First-principles data

- MgZnGeO4 (space group Cm), same cell size and shape as MgZnHfO4: r²SCAN+rVV10 (remark: doubtful: a control may not isolate what it is meant to, or may not be quite as described) calculated energy band gap 1.69 eV
- Sr2CuCrO3S (space group Pmmn), ++−− spin pattern: DFT-HSE06 (remark: doubtful: the k-mesh, or the interpolation on it, may be too coarse) relative energy (ferromagnetic start = 0) -49.98 meV per Cr atom
- Al6TeO12 (space group R-3): MACE-MPA-0 (machine-learned potential) average volume per atom 9.3 Å^3/atom
- B4NP2As (space group P3m1), at 7.5 gigapascals: MS1 average volume per atom 10.4 Å^3/atom
- Pt7Al (space group Fm-3m), at 2 gigapascals: DFT-r2SCAN (remark: doubtful) DOS near E_F (about ±0.2 eV) 1.012 states/eV per atom
- MoGa2 (space group P6222), +1.5% isotropic strain within the (0001) plane: PET-OMat-S (machine-learned potential) strain-induced change in total energy 6.753 meV/atom, average in-plane stress (σ_xx + σ_yy)/2 (tensile > 0) 3.916 GPa
- NiPt6In (space group P4/mmm), +2% biaxial strain parallel to (100), zero out-of-plane strain: MGGAC DOS near E_F (about ±0.2 eV) 1.266 states/eV per atom
- Y3TiO (space group Pm-3m), same cell size and shape as Y3ZrO: SevenNet-l3i5 (machine-learned potential) B_0 69 GPa
- AgTaF6 (space group P42/mcm): DFT-HSE06 average volume per atom 15.7 Å^3/atom; vs experimental value: volume = 14.98 Å³/atom (diffraction)
- Mg2Lu3In (space group Cmmm): MACE-MPA-0 (machine-learned potential) (remark: without LO-TO splitting) ω_max(Γ) 205 cm-1
- Nb15Mo (space group Cmmm): MACE-MPA-0 (machine-learned potential) E_form -0.02 eV atom⁻¹
- Pb2Y2ZnW2O12 (space group R-3), +1% biaxial strain parallel to (0001), zero out-of-plane strain: SevenNet-l3i5 (machine-learned potential) strain-induced change in total energy 2.431 meV/atom, average in-plane stress (σ_xx + σ_yy)/2 (tensile > 0) 2.835 GPa
- Pb6SSeTe4 (space group Cm), -2% isotropic strain within the (100) plane: DFT-HSE06 maximum first-shell bond length around selenium 3.325 Å, out-of-plane strain normal to (100) 0.829 %
- Ag2CdSiS3Te (space group Cm), +2.4% isotropic strain within the (001) plane: DFT-HSE06 conduction-band effective mass 0.19 mₑ
- HfTiCoIn (space group P4mm), [110] axis strained by +2%, remaining dimensions unchanged: DFT-r2SCAN magnetization M 0.37 μ_B/atom
- Ag2In2STe3 (space group C2), at 6 gigapascals: DFT-PBEsol calculated min. direct gap 0.709 eV